First-principles data

r2SCAN gives Ag$_{2}$MgC$_{2}$O$_{6}$ (R$\bar{3}$) (on the lattice of Na2MgC2O6) (remark: doubtful) a m$_{h}$* (harmonic average over directions) of 3.251 m_e.
PBEsol predicts that Ca$_{5}$MgTe$_{5}$S (Cm) (-0.75% biaxial strain in the (100) plane) has a cell volume per atom of 29 A^3/atom.
PBEsol predicts that Cr$_{5}$Ir (P4/mmm) (at 2 GPa) (remark: doubtful) has a largest atomic spin magnetic moment of 0.350 μ_B.
r2SCAN gives tungsten(IV) oxide (WO$_{2}$) (Fm$\bar{3}$m) a cell volume per atom of 10 A^3/atom. Experimentally, WO2 (P21/c) has a volume of 11.09 Å³/atom (diffraction).
HSE06+D3(BJ) gives TaTiVWS$_{8}$ (P2/m) a largest atomic spin magnetic moment of 1.720 μ_B.
PBEsol predicts that MoRu$_{2}$Al$_{6}$ (Fmmm) (+0.5% biaxial strain in the (001) plane) has an average DOS within approximately ±0.2 eV of the Fermi level of 0.702 states/eV per atom, a total energy per atom referenced to zero strain of 0.681 meV atom⁻¹ and a direction-averaged in-plane stress σ$_{ip}$ (positive for tension) of 1.415 GPa.
HSE06 predicts that ScGe$_{2}$InTe$_{5}$ (P3m1) has a calculated min. direct gap of 1.050 eV.
AM05 predicts that kesterite-type CZSiS has an electron effective mass m* of 0.22 m_e.
PBEsol predicts that CoFeBi$_{2}$O$_{8}$ (Cmmm) (+0.75% biaxial strain in the (100) plane) has an average DOS within approximately ±0.4 eV of the Fermi level of 0.473 states/eV per atom, a spin polarization ratio near the Fermi energy of -48.47 %, a largest atomic spin magnetic moment of 2.000 μ_B, a total energy per atom referenced to zero strain of 0.972 meV atom⁻¹ and a direction-averaged in-plane stress σ$_{ip}$ (positive for tension) of 2.361 GPa.
MACE-MPA-0 (machine-learned potential) gives GeMn2F6 (P-31m) a G$_{Hill}$ of 24.90 GPa, a Hill Young's modulus E$_{H}$ of 67.40 GPa, a single-crystal elastic constant C11 of 123.0 GPa, a single-crystal elastic constant C12 of 72.70 GPa, a single-crystal elastic constant C13 of 61.77 GPa and a single-crystal elastic constant C33 of 79.50 GPa.
AM05 gives Ni$_{2}$CuSn (Fm$\bar{3}$m) a cell volume per atom of 13 A^3/atom. In the lab, it shows a volume of 13.05 Å³/atom (diffraction).
SevenNet-l3i5 (machine-learned potential) gives NaRhF6 (R-3) an E$_{f}$ of -1.8 eV per atom.
HSE06 predicts that Ba2ZnS3 (Pnma) (+0.8% biaxial strain in the (001) plane) has a cell volume per atom of 27 A^3/atom. When unstrained Ba2ZnS3 (Pnma) is measured, the volume is 26.74 Å³/atom (diffraction).
vdW-DF2 gives Hf$_{2}$ZrSe$_{4}$Te$_{2}$ (P$\bar{3}$m1) an E$_{f}$ of -1.2 eV per atom.
r2SCAN gives RhZn7 (Fm-3m) a compression modulus of 122 GPa.
WC gives NbAg$_{2}$ (Immm) (remark: without LO-TO splitting) a highest Γ-point phonon frequency of 187 cm⁻¹.